Computed values

Calculations on VCuCl2F in C2/m (P = 6 GPa) with WC+U yield a net magnetization of 0.00 Bohr magnetons per atom.

With WC, we obtain for Mn2Ni2N in Cmmm (P = 12 GPa) a net magnetization of 1.19 Bohr magnetons per atom.

With LDA (VWN), we obtain for Mn3Ni3Sn2 in P4mm a net magnetization of 1.03 Bohr magnetons per atom. Measurements on Ni1.5Mn1.5Sn (alloy, Fm-3m) find a saturation moment per atom of 1 μB (3 K, SQUID M(H) extrapolated from 7 T to zero field).

With GGA-PBE, we obtain for Sr2RuNbO6 in I4/m (-1% strain applied along the [110] axis) a net magnetization of 0.10 Bohr magnetons per atom.

With GGA-PBE, we obtain for MnZn4 in Im-3m (-1% strain applied along the [001] axis) (remark: not the ground state) a net magnetization of 0.00 Bohr magnetons per atom.

Calculations on Cs4RuPtF12 in P-3m1 with HSE06+D3(BJ) yield a net magnetization of 0.11 Bohr magnetons per atom.

With r²SCAN, we obtain for LiLa2FeO6 in R-3 a net magnetization of 0.30 Bohr magnetons per atom.

With GGA-PBE, we obtain for LiRu3Si2 in P6/mmm a net magnetization of 0.18 Bohr magnetons per atom.

Calculations on MnCoNi in P3m1 (-1.5% (0001) biaxial strain) with WC (remark: doubtful) yield a net magnetization of 0.00 Bohr magnetons per atom.

Calculations on FeI3O9 in P63 (+0.8% strain applied along the [0001] axis) with optB88-vdW (remark: not the ground state; doubtful) yield a net magnetization of 0.38 Bohr magnetons per atom.

With GGA-PBE, we obtain for hcp nickel in P63/mmc (remark: doubtful) a net magnetization of 0.59 Bohr magnetons per atom. Experimentally, Ni (fcc, Fm-3m) has a saturation moment per atom of 0.61 μB (0 K).

Calculations on FeVN2Br2 in P-6m2 with PBE+D2 yield a net magnetization of 0.75 Bohr magnetons per atom.

With r²SCAN, we obtain for MgMn3Zn4O8 in Cm a net magnetization of 0.31 Bohr magnetons per atom.

Calculations on L10 NiFe (P = 20 GPa) with GGA-PBE yield a net magnetization of 1.54 Bohr magnetons per atom. Experiment gives Fe0.5Ni0.5 (alloy, Fm-3m) at ambient pressure a saturation moment per atom of 1.56 μB (single crystal, 300 K, disordered, volume magnetization).

Calculations on LaMnZn2 in P4/mmm (-1% strain applied along the [100] axis) with GGA-PBEsol yield a net magnetization of 0.80 Bohr magnetons per atom.

Calculations on η-diiron carbide (AFM, alternating (001) planes) with MS2 yield a net magnetization of 0.00 Bohr magnetons per atom. As measured, Fe2C (ε) has a saturation moment per atom of 1.15 μB.

With r²SCAN, we obtain for CuV2As2O10 in P21/c a net magnetization of 0.07 Bohr magnetons per atom.

With GGA-PBE, we obtain for Cr4AlC3 in P63/mmc a net magnetization of 0.10 Bohr magnetons per atom.

With vdW-DF-cx, we obtain for Cr2AgTe4 in Fd-3m (-0.5% (001) biaxial strain) a net magnetization of 0.78 Bohr magnetons per atom.

Calculations on VPtTe4 in P2/m (-1% (001) biaxial strain) with PBE+D3(BJ) yield a net magnetization of 0.27 Bohr magnetons per atom.

Calculations on CuIn2SnO6 in P-6m2 (P = 20 GPa) with LDA yield a net magnetization of 0.10 Bohr magnetons per atom.

With r²SCAN+rVV10, we obtain for HfMn in P-6m2 a net magnetization of 0.00 Bohr magnetons per atom.

Calculations on Hf2TiVN4 in Cmmm (+2% biaxial strain in the (001) plane, other dimensions held) with GGA-PBEsol yield a net magnetization of 0.12 Bohr magnetons per atom.

Calculations on HfMnNi2In in P42/mnm with GGA-PBE yield a net magnetization of 0.69 Bohr magnetons per atom.

Calculations on Cr2PCl in P-4m2 with BLYP yield a net magnetization of 2.00 Bohr magnetons per atom.

Calculations on MnFe3Ni4 in P2/m (+1.5% biaxial strain in the (001) plane) with LDA (VWN) yield a net magnetization of 1.45 Bohr magnetons per atom.

Calculations on Au2Mn2AsSb in P4mm with r²SCAN yield a net magnetization of 0.03 Bohr magnetons per atom.

With PBE+D3(BJ), we obtain for Sr3Fe2O5Br2 in I4/mmm (+0.75% strain applied along the [001] axis) a net magnetization of 0.65 Bohr magnetons per atom.

Calculations on Eu3Zn3Sb4 in I-43d with PBE+U yield a net magnetization of 0.00 Bohr magnetons per atom.

Calculations on Co3Fe in Pm-3m with LDA yield a net magnetization of 1.80 Bohr magnetons per atom.

With LDA, we obtain for Fe3TlTe3 in P63/m (ε = +2.4% along [0001], all other strain components zero) a net magnetization of 0.88 Bohr magnetons per atom.

Calculations on TaNiGa2 in I4/mmm (in the TaNiAl2 lattice) with GGA-PBE yield a net magnetization of 0.00 Bohr magnetons per atom.